AgBi4Te2 in R3m, (0001) surface; r2SCAN+rVV10; surface energy γ 0.29 J/m²
monoclinic AlCu4Si in C2/m; DFT (r2SCAN); mean atomic volume 12.0 Å³/atom
(121) orthorhombic Co3Ge3Mn2V surface in Ima2; DFT (r2SCAN); surface energy γ 1.87 J/m²
monoclinic F5O7Ta4 in C2/m; DFT (r2SCAN); mass density 6.29 g cm⁻³; E_hull (compound itself excluded from the hull) 12 meV atom⁻¹; atomisation energy per atom 6.76 eV/atom; DOS at the Fermi level 0.25 per eV per atom
hexagonal AlPtTa in P63/mmc; DFT (r2SCAN) (remark: without scattering by electrons; metallic, and in good metals electrons carry most of the heat; the lattice part leaves out scattering by electrons, so may be too high); aa component of the lattice thermal conductivity tensor at 300 K (BTE with r2SCAN force constants) 9.24 W/m·K; b-axis lattice thermal conductivity at 300 K from the Boltzmann transport equation with r2SCAN 9.24 W/m·K; lattice thermal conductivity along the c axis at 300 K (BTE, r2SCAN) 10.67 W/m·K; isotope-pure κph at T = 300 K, averaged over directions (BTE, r2SCAN) 9.74 W/m·K; max. principal κL (300 K, BTE, r2SCAN) 10.67 W/m·K
Cd2In6Sn2AsP9 in P2, temperature: 300; Boltzmann equation in r2SCAN+rVV10; direction-averaged lattice thermal conductivity κL at 300 K from dispersion-corrected r2SCAN 22.6 W/m·K; lowest directional κL at 300 K (r2SCAN, phonon BTE) 22.16 W/m·K; highest-to-lowest directional ratio of lattice thermal conductivity κl at 300 K obtained by solving the BTE with r2SCAN force constants 1.03; mean ratio of phonon line width to phonon frequency at 300 K (DFT-BTE, r2SCAN) 0.47 %
cubic cobalt(II) oxide in Fm-3m; DFT (r2SCAN); mean atomic volume 9.5 Å³/atom; vs measured: volume 9.68 Å³/atom (diffraction)
Cu2GeO4 in I41/amd, temperature: 300; Boltzmann equation in PET-OMat, on a structure that the potential relaxed and DFT didn't; fractional contribution of the wave-like channel to κph at T = 300 K from the BTE using a machine-learning potential (MLP) 3.57 %; four-phonon scattering rate normalized to the total rate for heat-carrying phonons at 300 K (BTE with MLP force constants) 6.8 %; phonon mean-free-path at a normalised accumulated thermal conductivity of 0.5 at 300 K (Peierls–Boltzmann equation, ML interatomic potential) 41.3 nm; aa component of the lattice thermal conductivity tensor at 300 K (phonon Boltzmann equation, ML interatomic potential) 18.96 W/m·K; MLIP-based phonon thermal conductivity in the b direction at 300 K from Boltzmann transport theory 18.96 W/m·K; κph ∥ c (300 K, BTE, ML potential) 3.47 W/m·K
(201) tetragonal Ir2Sb2Sr surface in P4/nmm; DFT (r2SCAN); surface energy γ 0.79 J/m²
tetragonal BiO3Y in P4/nmm; DFT (r2SCAN); high-frequency dielectric constant ε∞ (r2SCAN) 5.32
(010) orthorhombic Hf2Si3 surface in Pmmn; r2SCAN+rVV10; work function 4.09 eV
kusachiite (copper bismuth oxide); r2SCAN+U; r2SCAN+U BTE phonon MFP at 50% thermal conductivity accumulation at 300 K 54.8 nm; r2SCAN+U BTE 4ph share of heat-carrying phonon scattering at T = 300 K 7.0 %
tetragonal KPd2Te2 in I4/mmm; DFT-PBEsol; total magnetic moment per atom 0.00 μB per atom
monoclinic PaTc2Y2 in C2/c; anisotropic Eliashberg theory in r2SCAN; Tc (anisotropic Eliashberg, r2SCAN) 1.2 K
ScZrAl6 in Fm-3m; DFT (r2SCAN); mass density 3.63 g cm⁻³; E_hull (compound itself excluded from the hull) 5 meV atom⁻¹; atomisation energy per atom 4.41 eV/atom; DOS at the Fermi level 0.28 per eV per atom
BaAg4Cd in P6/mmm, (10-13) surface; DFT-PBEsol; surface energy γ 0.69 J/m²
monoclinic Na2NbSe3 in C2/m; r2SCAN+rVV10; G 27 GPa; elastic modulus (E) 67 GPa
monoclinic O4Y2 in C2/m; DFT (r2SCAN); G 48 GPa; elastic modulus (E) 131 GPa
BeGa2O4 in R-3, temperature: 300; Boltzmann equation in r2SCAN; mean κ_lat at T = 300 K obtained by solving the phonon Boltzmann equation with r2SCAN force constants 14.15 W/m·K; lowest directional κL at 300 K (r2SCAN, phonon BTE) 11.54 W/m·K; highest-to-lowest directional ratio of lattice thermal conductivity κl at 300 K obtained by solving the BTE with r2SCAN force constants 1.68; mean ratio of phonon line width to phonon frequency at 300 K (DFT-BTE, r2SCAN) 0.73 %; relative coherence contribution to the lattice thermal conductivity at 300 K (BTE, r2SCAN) 4.00 %
rhombohedral Br2La2Te in R-3m; r2SCAN+rVV10; mean atomic volume 34.2 Å³/atom
trigonal P3Te2Zr4 in P-3m1, spin-orbit: if heavy; Ziman's formula (on r2SCAN's electron-phonon coupling, with PBEsol's spin-orbit correction); relative increase in electron-phonon resistivity with temperature at 300 K in r²SCAN (spin-orbit correction included, if any) 0.363 % per K
tetragonal Cd2HgMgS4 in I-42m; r2SCAN+rVV10; bulk modulus K 62 GPa
orthorhombic MoI3 (molybdenum triiodide) in Pmmn; r2SCAN+rVV10 with independent particles and HSE06's gap, where absorption reaches 1 per μm (remark: by direct transitions alone, 0.16 eV above the indirect gap); photon energy at which the absorption coefficient reaches 1 μm⁻¹ 2.69 eV
hexagonal B2HoIr3 in P6/mmm; DFT (r2SCAN); plasma energy ħω_p (r2SCAN) 4.43 eV; 300 K resistivity of 8-nm-wide square nanowires calculated with the r²SCAN functional 37.0 uOhm cm; Ziman resistivity ρe-ph at T = 77 K (r²SCAN) 11.05 uOhm cm; Drude relaxation time at 300 K (r2SCAN) 4.8 fs; phonon-limited temperature coefficient of resistivity α (r2SCAN, 300 K) 0.355 % per K; maximum-to-minimum directional resistivity ratio 2.70
tetragonal NiO5Pd4 in P42/m, temperature: 300; Boltzmann equation in the hybrid HSE06 (remark: without scattering by spins, k-mesh untested); orientation-averaged phonon thermal conductivity at 300 K calculated with the HSE06 hybrid functional 57.3 W/m·K; LTC in the most thermally resistive direction at 300 K from the phonon Boltzmann equation at the HSE06 level 55.11 W/m·K; max-to-min anisotropy ratio of the phonon thermal conductivity at 300 K from HSE06 BTE calculations 1.12
schiavinatoite (BNbO4); DFT (r2SCAN); high-frequency dielectric constant ε∞ (r2SCAN) 5.46
Li4Al20O31 in R3, element: O; DFT (r2SCAN); average O 1s screening shift 2.73 eV
CuN3 in I41/amd; an optimally tuned hybrid with spin-orbit coupling; computed bandgap energy 2.41 eV; vs measured: CuN3 (I41/a): band gap 4.17 eV
hexagonal C8Nb in P6/mmm; DFT-PBEsol (remark: the magnetic order is undecided); maximum magnetic moment on an individual atom 0.11 μ_B; magnetization 0.00 T; spin polarization ratio at the Fermi energy (absolute value) 0.00 %; energy by which FM order is favored over the best competing order -1 meV per magnetic atom
monoclinic As3Ta4 in C2/m; r2SCAN+rVV10; intermediate-to-maximum principal plasma frequency ratio 0.70; solar absorptance of a flat surface 48 %; luminous transmittance in daylight (10 nm film) 27 %; Q_LSP (−ε′/ε″) at 633 nm 0.00; power reflection coefficient at 633 nm 49 %; absolute reflectance anisotropy between polarizations at 633 nm 7 points
Li2BeF4 in Cmcm; DFT (r2SCAN); static εr 7.8
orthorhombic O3TlY in Ibca; DFT (r2SCAN); atomisation energy per atom 5.22 eV/atom